First-principles data

La3ZnAl3Si2 [P-62m], (10-10) surface, 12.5 Å film by PBEsol -> vacuum work function 2.52 eV
Ca2CdSb2 [Pnma], (010) surface, 9.2 Å film by r2SCAN -> surface formation energy 0.81 J/m2
Ba1 Sr1 Te2 [P4/mmm], neutral tellurium vacancy (next to 2 Ba and 4 Sr), 32-atom supercell, elemental reference states by r2SCAN -> ΔEf 4.66 eV
TiTaNiAu [P4mm] by r2SCAN -> density of states within about 0.4 eV of the Fermi energy 0.494 states/eV per atom
Co1 Cu3 Pt1 [Cm] by EAM (force field) -> cell volume per atom 12.1 Å^3/atom
Cu1 Ir2 Nb1 (100) surface [I4/mmm], film 5.9 angstroms in thickness by HSE06 -> vacuum work function 4.60 eV
Nb2VWC3 [R3m] by r2SCAN -> calculated band gap 0.00 eV
As2 Ba2 Zn1 [C2/c], zinc-site gold, 1 of 6 replaced by EV93 (remark: doubtful) -> net μ_spin per cell 0.190 μ_B, largest local magnetic moment (spin contribution) 0.009 μ_B
S2 Se2 Ti1 Zr1, 2D sheet by HSE03 (remark: doubtful: it includes the strain energy of another functional's geometry) -> mixing energy relative to isostructural TiSSe and ZrSSe sheets 22.99 meV/atom
Y4PdZn2Al [R-3m], (10-10) surface, 7.2 Å film by SOGGA -> calculated band gap 0.00 eV
As2 K2 Si1 [Ibam], neutral silicon vacancy, 30-atom supercell, elemental reference states by r2SCAN+D3(BJ) (remark: doubtful: it includes the strain energy of another functional's geometry) -> ΔEf 3.07 eV
AuGa2 [I4/mmm], Sn substituting for Ga, under -1% of biaxial strain in the (001) plane, 1 in 16 by rev-vdW-DF2 (remark: doubtful: it includes the strain energy of another functional's geometry) -> substitution energy 0.32 eV
lautite (CuAsS), copper-site iron, 1 of 8 replaced by HSE06 (remark: doubtful: it includes the strain energy of another functional's geometry) -> substitution energy 0.19 eV
Al1 Co2 Ta1 [Fm-3m] by OFR2 -> density of states within about 0.4 eV of the Fermi energy 0.260 states/eV per atom, spin polarization near the Fermi level 79.91 %, largest local magnetic moment (spin contribution) 1.056 μ_B [measured: ordered moment 0.75 μB (for Co)]
Cr4 Se8 Sn1 [R-3m], neutral selenium vacancy (site 2 of 2), cell size N_atoms = 26 by LDA (remark: doubtful: the cells may differ in a second way, such as a distortion that only some of them made, so their differences needn't come from the stated change) -> density of states within about 0.4 eV of the Fermi energy 0.418 states/eV per atom, spin polarization near the Fermi level 69.85 %
Cu1 In1 Mg1 Pt1 [F-43m], copper-site cobalt, 1 of 8 replaced by PBEsol -> substitution energy 0.54 eV
Co1 Ir3 (100) surface [Imm2], film 6.7 angstroms in thickness by HSE12s -> calculated band gap 0.00 eV
Mg3Pt7 [C2/m], (100) surface, 6.9 Å film by r2SCAN -> vacuum work function 4.10 eV
WMo3N2 [P-4m2], neutral Mo-on-W antisite, 24-atom cell, from the pure elements by mBEEF (remark: doubtful: it includes the strain energy of another functional's geometry) -> ΔEf -0.46 eV
Cd1 Cl6 K1 Sb1 (11-20) surface [P312], film 13.7 angstroms in thickness by N12 -> electron affinity 3.23 eV
Ba1 Ca3 Cd8 Sr4 [R3m] by PBEsol -> c44 10.70 GPa, highest zone-center phonon frequency of the computed cell 158.7 1/cm, Hill-averaged Poisson ratio 0.281, vL (polycrystal) 2.679 km s⁻¹, isotropic aggregate VS 1.480 km s⁻¹, θD from elastic constants 150.8 K
Ir3 Ru1 (10-11) surface [P63/mmc], film 9.6 angstroms in thickness by SG4 (remark: doubtful: it includes the strain energy of another functional's geometry) -> surface formation energy 3.29 J/m2
In3 La3 Rh1 Si2 [P31m], indium-site aluminum, 1 of 9 replaced by PBEsol -> density of states within about 0.4 eV of the Fermi energy 0.465 states/eV per atom
Au1 Ti1 Zn2 [F-43m] by r2SCAN -> formation energy -0.28 eV/atom
Cu1 Nb1 Rh2 [P4/mmm], copper-site nickel, 1 of 8 replaced by r2SCAN -> lattice parameter a 3.957 angstrom, unit cell dimension c 3.573 angstrom, average distance from the dopant site to its 12 nearest neighbors 2.696 angstrom, lattice volume change on a per-atom basis -0.296 %
plutonium dodecaboride [Fm-3m] by PBEsol -> density of states within about 0.4 eV of the Fermi energy 0.256 states/eV per atom, spin polarization near the Fermi level 29.60 %, largest local magnetic moment (spin contribution) 3.983 μ_B
chalcopyrite copper aluminum diselenide, copper-site tin, 1 of 10 replaced by PET-MAD-S 1.6 (machine-learned potential) -> substitution energy 1.88 eV
MgZn2WO6 [R3], Al substituting for Zn (3-fold site), 1 in 8 by DD-r2SCANH -> calculated widest band gap in the vicinity of the Fermi level 3.653 eV, calculated energy of the lowest unoccupied state relative to the highest occupied state 0.688 eV, net μ_spin per cell 1 μ_B, largest local magnetic moment (spin contribution) 0.184 μ_B
YCo4Sn2Ge4 [I-42m], (100) surface, 9.8 Å film by BEEF-vdW -> vacuum work function 4.65 eV
Y3CuZnAg [I4/mmm] by r2SCAN -> cell volume per atom 22.4 Å^3/atom
Ir4 Mg3 Si1 [Fmmm] by LDA -> density of states within about 0.4 eV of the Fermi energy 0.417 states/eV per atom
bismuth germanate [I-43d], bismuth-site arsenic, 1 of 8 replaced by OFR2 (remark: doubtful: it includes the strain energy of another functional's geometry) -> substitution energy 0.87 eV